Computed values

According to DFT-PBEsol, monoclinic Ga₃NPAs [#8] ((001) biaxial strain, ε = +0.5%) has a cell length a of 12.28 angstrom, a unit cell dimension b of 3.693 angstrom, a unit-cell parameter c of 10.27 angstrom, a calculated density of 5.176 g cm⁻³, a mean nearest-neighbour (NN) spacing of 2.116 angstrom and a smallest first-neighbour distance of phosphorus of 2.329 angstrom.
According to DFT-PBE, loellingite FeAs₂ has a cell length a of 5.315 angstrom, a unit cell dimension b of 6.002 angstrom, a unit-cell parameter c of 2.891 angstrom, a calculated density of 7.407 g cm⁻³ and a mean nearest-neighbour (NN) spacing of 2.365 angstrom. When FeAs2 (Pnnm) is measured, a = 5.291, b = 5.987, c = 2.88 Å (powder XRD, on the paper's own axes) and the density is 7.4 g/cm³ (loellingite).
At the DFT-PBE level, Lu6AuHg [Pm-3] shows a cell length a of 5.888 angstrom, a calculated density of 11.77 g cm⁻³ and a mean nearest-neighbour (NN) spacing of 3.021 angstrom.
At the DFT-PBEsol level, tetragonal GaVO₄ [#113] shows a cell length a of 4.581 angstrom, a unit-cell parameter c of 5.758 angstrom, a calculated density of 5.076 g cm⁻³ and a mean nearest-neighbour (NN) spacing of 1.813 angstrom.
According to DFT-PBEsol, orthorhombic ordered W₀.₅Mo₁.₅N [#44] ((001) biaxial strain, ε = +3%) has a cell length a of 4.306 angstrom, a unit cell dimension b of 4.334 angstrom, a unit-cell parameter c of 7.763 angstrom, a calculated density of 11.45 g cm⁻³, a mean nearest-neighbour (NN) spacing of 2.060 angstrom and a smallest first-neighbour distance of tungsten of 2.051 angstrom.
According to DFT-PBEsol, monoclinic HfMoCN [#6] has a cell length a of 5.261 angstrom, a unit cell dimension b of 5.811 angstrom, a unit-cell parameter c of 5.275 angstrom, a calculated density of 10.70 g cm⁻³, a mean nearest-neighbour (NN) spacing of 2.082 angstrom and a conventional unit cell angle β of 119.8 deg.
According to DFT-PBEsol, RuCo4Ni2 [Cm] (-0.8% biaxial strain in the (010) plane) has a cell length a of 10.73 angstrom, a unit cell dimension b of 2.497 angstrom, a unit-cell parameter c of 6.041 angstrom, a calculated density of 10.05 g cm⁻³, a mean nearest-neighbour (NN) spacing of 2.416 angstrom and a smallest first-neighbour distance of ruthenium of 2.464 angstrom.
At the DFT-PBEsol level, monoclinic MgZn₆O₇ [#12] (+1.2% [010] uniaxial strain) shows a cell length a of 13.06 angstrom, a unit cell dimension b of 3.055 angstrom, a unit-cell parameter c of 7.365 angstrom, a calculated density of 6.432 g cm⁻³, a mean nearest-neighbour (NN) spacing of 2.115 angstrom and a smallest first-neighbour distance of zinc of 2.114 angstrom.
At the r2SCAN+D3(BJ) level, monoclinic Pt₂S₂SeTe [#12] (-1% [010] uniaxial strain) shows a cell length a of 12.66 angstrom, a unit cell dimension b of 3.658 angstrom, a unit-cell parameter c of 12.78 angstrom, a calculated density of 8.353 g cm⁻³, a mean nearest-neighbour (NN) spacing of 2.448 angstrom and a smallest first-neighbour distance of tellurium of 2.621 angstrom.
According to PBE+D3(BJ), hexagonal WReSe₄ [#187] (at a pressure of 2 GPa) has a cell length a of 3.237 angstrom, a calculated density of 10.05 g cm⁻³, a mean nearest-neighbour (NN) spacing of 2.525 angstrom, a smallest first-neighbour distance of tungsten of 2.527 angstrom, a longest W bond length in the first coordination shell of 2.527 angstrom and a relative change in volume ΔV/V0 of -3.810 %.
At the DFT-PBE level, tetragonal ordered W₀.₅Mo₀.₅O₃ [#99] ((001) biaxial strain, ε = +1.2%) shows a cell length a of 5.395 angstrom, a unit-cell parameter c of 4.011 angstrom, a calculated density of 5.346 g cm⁻³, a mean nearest-neighbour (NN) spacing of 1.833 angstrom, a smallest first-neighbour distance of molybdenum of 1.719 angstrom and a longest Mo bond length in the first coordination shell of 1.922 angstrom.
According to DFT-PBEsol, trigonal Ir₂TlPb₂ [#164] has a cell length a of 4.701 angstrom, a unit-cell parameter c of 5.585 angstrom, a calculated density of 15.59 g cm⁻³, a mean nearest-neighbour (NN) spacing of 2.803 angstrom, a smallest first-neighbour distance of lead of 2.790 angstrom and a longest Pb bond length in the first coordination shell of 3.321 angstrom.
According to DFT-PBEsol, tetragonal PbTiO₃ [#99] (-1.6% [110] uniaxial strain) has a cell length a of 3.832 angstrom, a unit-cell parameter c of 4.357 angstrom, a calculated density of 7.865 g cm⁻³, a mean nearest-neighbour (NN) spacing of 1.987 angstrom, a smallest first-neighbour distance of titanium of 1.763 angstrom and a longest Ti bond length in the first coordination shell of 1.960 angstrom. Measurements on unstrained PbTiO3 (P4mm) find a density of 7.9 g/cm³ (single crystal). Measurements on unstrained PbTiO3 (macedonite, tetragonal, P4mm) find a = 3.889 Å.
At the DFT-PBEsol level, SrAl2HfO6 [I-42m] shows a cell length a of 5.186 angstrom, a unit-cell parameter c of 7.478 angstrom, a calculated density of 6.870 g cm⁻³ and a mean nearest-neighbour (NN) spacing of 1.975 angstrom.
According to DFT-PBE, Ba8Bi2AsP [Amm2] has a cell length a of 7.444 angstrom, a unit cell dimension b of 7.375 angstrom, a unit-cell parameter c of 18.55 angstrom, a calculated density of 5.290 g cm⁻³ and a mean nearest-neighbour (NN) spacing of 3.448 angstrom.
According to DFT-PBEsol, Sn2GeC [Pmm2] (remark: doubtful) has a cell length a of 3.317 angstrom and a unit cell dimension b of 4.248 angstrom.